First-principles data

Formula & Symmetry & System & Method & Remark & Theoretical E$_{gap}$ [eV] & measured \\
\hline
ZrTiGe2O8 & Immm & - & SCAN & - & 1.78 & - \\
KAu4In6 & P-6m2 & - & DFT (r2SCAN) & - & 0.00 & - \\
ScInAl$_{2}$O$_{6}$ & #146 & - & PBE0 & - & 6.22 & - \\
Nb$_{2}$WMo & #10 & - & DFT (LDA) & - & 0.00 & - \\
Mn2GaB2 & Cmmm & - & DFT (LDA) & - & 0.00 & - \\
HfTiSiGeO$_{8}$ & #119 & at the lattice parameters of HfZrSiGeO$_{8}$ & DFT (r2SCAN) & - & 3.03 & - \\
Ga$_{2}$ScInO$_{6}$ & #146 & - & hybrid DFT (HSE06) & - & 4.52 & - \\
wurtzite CdTe & P63mc & - & PBE0@PBE & doubtful: differences from other cells or methods may come from unequal k-meshes, smearings or other settings & 1.99 & CdTe (P63mc): band gap 1.47 eV (film, UV-Vis absorption) \\
Bi2Al4O9 & Pbam & - & r2SCAN0+D4 & - & 5.08 & - \\
GaB$_{4}$N$_{3}$P$_{2}$ & #160 & - & r2SCAN+rVV10 & - & 0.29 & - \\
Pt$_{5}$NiGe$_{3}$Si & #38 & - & DFT (PBEsol) & - & 0.00 & - \\
AlGa5P6 & Cm & - & GLLB-SC & - & 2.65 & - \\
elpasolite (dipotassium sodium hexafluoroaluminate) & - & - & revPBE+D3(BJ) & - & 7.23 & - \\
palladium monosilicide & #221 & - & WC & - & 0.00 & PdSi (B31, Pnma): band gap 0 eV (a metal, no gap) \\
In$_{2}$Ga$_{3}$As$_{5}$ & #160 & biaxial ε$_{∥}$ = +2%, (0001) plane & PW91 & doubtful: the gap is so narrow that the bands may be crossed or inverted & 0.04 & Ga0.6In0.4As (alloy, F-43m): band gap 0.9 eV (polycrystal, direct, n-type, extrapolated to 0 K, optical absorption) \\
W3GeSi5 & Cm & - & rev-vdW-DF2 & - & 0.00 & - \\
V3ReS4Se4 & P3m1 & at 4 GPa & r2SCAN+rVV10 & - & 0.00 & - \\
3R-molybdenum disulphide & - & +2.4% strain applied along the [11$\bar{2}$0] axis & GW (G₀W₀@PBE) & - & 1.11 & - \\
InGa4AlP6 & R3 & -2% biaxial strain in the (0001) plane & HSE06@PBE & - & 2.02 & - \\
Ga$_{3}$LuO$_{6}$ & #146 & - & revPBE & - & 2.34 & - \\
AuZn$_{2}$Ga$_{2}$ & #37 & (010) biaxial strain, ε$_{∥}$ = -1.5%, ε$_{⊥}$ = 0 & DFT (PBE) & - & 0.00 & - \\
metatelluric acid & #19 & at the lattice parameters of H$_{2}$SeO$_{4}$ & HSE06@PBE & - & 3.44 & - \\
L12 FeCu$_{3}$ & - & - & DFT (PBE) & not the ground state & 0.00 & - \\
IrCo3Si4 & R3 & +2% uniaxial strain along [0001] & DFT (r2SCAN) & - & 0.00 & - \\
MoSeTe & - & sheet, -0.75% biaxial strain in its plane & DFT (PBEsol) & doubtful: the gap is so narrow that the bands may be crossed or inverted & 0.03 & - \\
BaI2 & Fm-3m & - & GW (G₀W₀@PBE) & - & 5.46 & - \\
La$_{3}$C$_{2}$I & #164 & - & DFT (PBE) & - & 0.00 & - \\
Ca$_{2}$AlTaO$_{6}$ & #87 & pressure: 12 GPa & HSE06@PBE & - & 6.14 & - \\
InBN$_{2}$ & #160 & - & DFT (PBE) & - & 0.78 & - \\
Y$_{2}$ScAlO$_{6}$ & #187 & at the lattice parameters of La$_{2}$ScAlO$_{6}$ & AM05 & - & 3.11 & - \\
Sr$_{2}$InPO$_{6}$ & #123 & - & r2SCAN+rVV10 & - & 0.72 & - \\
Cs$_{2}$SnBr$_{3}$I$_{3}$ & #42 & +3% shear, axes [001] and [010] & DFT (LDA) & doubtful: the gap is so narrow that the bands may be crossed or inverted & 0.12 & unstrained Cs2SnBr3I3 (cubic, Fm-3m): band gap 1.43 eV \\